Computed values

Q: What does PBE give for cubic PdIn intermetallic (Pm-3m, No. 221)?
A: The V/N is 18.1 Å³/atom.

Task: estimate the LDA result for hexagonal lanthanum gold germanide LaAuGe (P6₃mc, No. 186) (biaxially strained by -1.5% in the (0001) plane).
Answer: V/N 22.3 Å³/atom
In experiments on unstrained LaAuGe (P63mc), the volume is 23.45 Å³/atom (diffraction).

Q: What does PET-OMAD-S (machine-learned potential) give for hexagonal hafnium tungsten aluminum carbide HfWAlC (P-6m2, No. 187)?
A: The V/N is 14.4 Å³/atom.

Task: estimate the PBEsol result for Cu2InScO4 (R-3m).
Answer: V/N 13.1 Å³/atom